tetragonal CsPb2Br5 / vdW-DF3-opt2 / enthalpy of formation -1.20 eV/atom
Co2Al5 (P63/mmc) / B3LYP / enthalpy of formation -0.41 eV/atom [experiment: formation enthalpy = -0.434 eV/atom (hexagonal)]
monoclinic copper germanium sulphide (Cc), with r2SCAN cell and atomic positions / hybrid DFT (HSE06) / calculated band gap 1.20 eV [experiment: band gap = 1.59 eV (exciton photoluminescence)]
UB2 (P6/mmm) / r2SCAN+D4 / spin moment of uranium 0.99 μ_B
CsYCdSe3 (Cmcm) / r2SCANh / enthalpy of formation -1.66 eV/atom
beta-gallia (C2/m) / DFT (r2SCAN) / ε∞ 3.77 [experiment: electronic permittivity = 3.7 (square of refractive index)]
B2 NiGa (Pm-3m) / DFT-PBEsol / unit-cell edge length a 2.873 Å [experiment: a = 2.89 Å (CsCl type)]
orthorhombic Rb2CuVS4 (rubidium copper vanadium sulfide) (Fddd) / LAK / average volume per atom 27.1 Å³ per atom [experiment: volume = 26.55 Å³/atom (293 K, diffraction)]
rhombohedral cadmium dichloride (R-3m) / BEEF-vdW / enthalpy of formation -1.24 eV/atom [experiment: formation enthalpy = -93.6 kcal/mol, or -1.35 eV/atom (CdCl2 type, 298 K)]
AgI (F-43m) / r2SCAN0 / unit-cell edge length a 6.594 Å [experiment: a = 6.47 Å (cF8)]
orthorhombic Cs4Ge(P2Se6)2 (Pca2_1) / optB88-vdW / enthalpy of formation -0.58 eV/atom
monoclinic dibarium titanate (P2_1/c) / revPBE / enthalpy of formation -2.90 eV/atom [experiment: formation enthalpy = -2243 kJ/mol]
GdVO4 (I41/amd) / optB88-vdW / bulk modulus B 128 GPa [experiment: bulk modulus = 114.6 GPa (powder, ultrasonic measurements)]
C14 HfMn2 (P6_3/mmc) / revTPSS / average volume per atom 13.7 Å³ per atom [experiment: volume = 14.79 Å³/atom (diffraction)]
eta-TiNi3 / rev-vdW-DF2 / unit-cell edge length a 5.072 Å / unit-cell edge length c 8.277 Å [experiment: a = 5.11, c = 8.33 Å (DO24)]
Heusler Ni2TiGa (Fm-3m) / r2SCANh / spin moment of nickel 0.23 μ_B / spin moment of titanium 0.17 μ_B